Calculated properties

Crystal; Symmetry; System; measured; Method; Calculated band gap [eV]
orthorhombic Li2In3Ge3; Imm2; -; -; r2SCAN meta-GGA; 0.00
monoclinic NaTaO2; P2_1/m; -; -; HSE06 hybrid DFT; 0.94
4H-zinc sulfide; -; -; band gap = 3.85 eV (4H); G0W0 with spin-orbit coupling; 3.69
RbHf6O2(CN2)3F15; P-6m2; -; -; r²SCANh; 4.53
CuPt-ordered Ga2AsP; R3m; -; Ga2AsP (alloy, F-43m): band gap = 2.0 eV (300 K); HSE06 hybrid DFT; 1.92
tetragonal Hg3CdS4; I-42m; -; -; HSE06 hybrid DFT; 0.82
ZnSi2Te; R3m; -; -; G0W0 with spin-orbit coupling; 1.06
orthorhombic PbBi4Ta2O11Te; Pmc2_1; -; -; HSE06 hybrid DFT; 0.93
orthorhombic CuCo2P2N5; Cmc2_1; -; -; HSE06 hybrid DFT; 3.14
PaBeCSb; P4/nmm; -; -; HSE06 hybrid DFT; 0.34
2H-MoTe2; P63/mmc; -; band gap = 1.0 eV (single crystal, resistivity versus temperature); r²SCAN+rVV10; 1.01
monoclinic KFeAlH6; C2/m; -; -; r²SCAN+rVV10; 2.14
orthorhombic TiO(SeO3); P2_12_12_1; -; -; DD-RSH-CAM with spin-orbit coupling; 5.05
hexagonal NaGaSnN2; P6_3mc; -; -; HSE06 hybrid DFT; 1.91
tetragonal cobalt(II) sulfide; -; -; -; HSE06 hybrid DFT; 0.00
monoclinic barium tungstate (BaWO4); P2_1/c; -; -; r²SCAN+U; 4.19
hexagonal molybdenum disulfide (MoS2); P6_3/mmc; start: r²SCAN; -; GW (G0W0 from r²SCAN); 1.16
tetragonal AuZn2AlPo4; I-42m; -; -; HSE06 hybrid DFT; 0.00
SrCa3Sb4S8F4; P1; -; -; DD-r²SCANH with spin-orbit coupling; 1.73
Ge3N4; Pmn21; -; -; HSE06 hybrid DFT; 3.10
high-pressure cubic palladium(II) fluoride; -; -; -; HSE06 hybrid DFT; 3.02
monoclinic Cs2BiSb; P2_1/c; -; -; HSE06 hybrid DFT; 0.91
Ru4TlSb9Te3; R3; -; -; r2SCAN meta-GGA; 0.21
Be2PdSe2S; P-4m2; -; -; r2SCAN meta-GGA; 0.62